First-principles data

Crystal; Symmetry; lab value; Method; Remark; E_form [eV atom⁻¹]
ordered Sr₀.₅Ca₀.₅AgAuSi₂; C222, orthorhombic; -; PBEsol; -; -0.46
TaTi₄C₄; I4/m, tetragonal; -; OFR2; -; -0.93
AlTa₃; Cmcm, orthorhombic; AlTa3 (phase not stated): formation enthalpy -37.2 kJ/mol (298 K, Knudsen effusion mass spectrometry); SevenNet-l3i5 (machine-learned potential); -; -0.12
Mg₄P₆As₁₂S; I4̄3m, cubic; -; LDA; doubtful: it includes the strain energy of another functional's geometry; 0.07
ordered Hf₀.₅Zr₀.₂₅Ti₀.₂₅N; Cmmm, orthorhombic; -; HSE06; doubtful: it includes the strain energy of another functional's geometry; -1.87
Zr3InN; Pmmm; -; WC; -; -1.07
Al₄In₂P₃As₃; P3m1, trigonal; -; mBEEF; -; -0.55
Sr2PdPtH8; C2/m; -; optB88-vdW; -; -0.49
VWHfN₃; Imm2, orthorhombic; -; TM; doubtful: it relaxed to a cell whose proportions differ from the given one's by over 8%; -0.95
Bi₂Sn₂STe₄; P3̄m1, trigonal; -; r2SCAN+rVV10; -; -0.31
Sc3HfSn2C2; P3m1; -; LDA; -; -0.82
Zn₃Cd₃Se₅Te; P3m1, trigonal; -; optB88-vdW; doubtful: it includes the strain energy of another functional's geometry; -0.58
orthorhombic cadmium stannate; -; -; MACE-MPA-0 (machine-learned potential); -; -1.48
VTaNb₂C₂; Cm, monoclinic; -; PBEsol; -; -0.54
SnSi2Ge; Cm; -; PBEsol; -; 0.09
ordered In₀.₂₅Ga₀.₂₅Sc₀.₅N; R3m, rhombohedral; -; r²SCAN; -; -1.06
CuBiO₂; P6₃/mmc, hexagonal; -; HSE06; -; -0.84
InTlCs₂Br₄; P2/m, monoclinic; -; PBEsol; -; -1.33
Ga4SiGe3O14; R-3m; -; PBEsol; -; -1.79
ordered Hf₀.₅Ti₀.₅O₂; Pmn2₁, orthorhombic; HfTiO4 (orthorhombic alpha-PbO2 type, disordered, Pbcn): formation enthalpy -2034 kJ/mol (powder, 298 K, oxide-melt solution calorimetry with tabulated oxide enthalpies); SCAN+rVV10; doubtful: it includes the strain energy of another functional's geometry; -3.66
GaHg₂CuTeSe₂S; P1, triclinic; -; PET-OMat-S (machine-learned potential); -; -0.28
MnFeNi10; C2/m; -; r²SCAN; -; -0.11
RuMo₂TiN₂; Imm2, orthorhombic; -; MS-PBEl; doubtful: it includes the strain energy of another functional's geometry; -0.36
HfBaSiO₅; C2/c, monoclinic; -; PBEsol; -; -3.21
PbSn₂Ca₃Se₆; C2/m, monoclinic; -; N12; -; -1.12
MgBePb2As4; I-4; -; PET-OMAD-S (machine-learned potential); -; -0.02
Sr2MgO2ClBr; I4mm; -; r²SCAN; -; -2.85
GaBa₂SbO₆; Fm3̄m, cubic; -; LDA; doubtful: it includes the strain energy of another functional's geometry; -2.62
ordered Rb₀.₇₅K₀.₂₅I₂; Cm, monoclinic; -; PBEsol; -; -1.21
Be3Zn2Se2Te3; R3m; -; PET-OMat-S (machine-learned potential); -; -0.49
Cu2ZnGeTe2Se2; P1; -; rSCAN; doubtful: it includes the strain energy of another functional's geometry; -0.33
Ca4Ru3IrGa2Si2; Fmm2; -; PBEsol; -; -0.56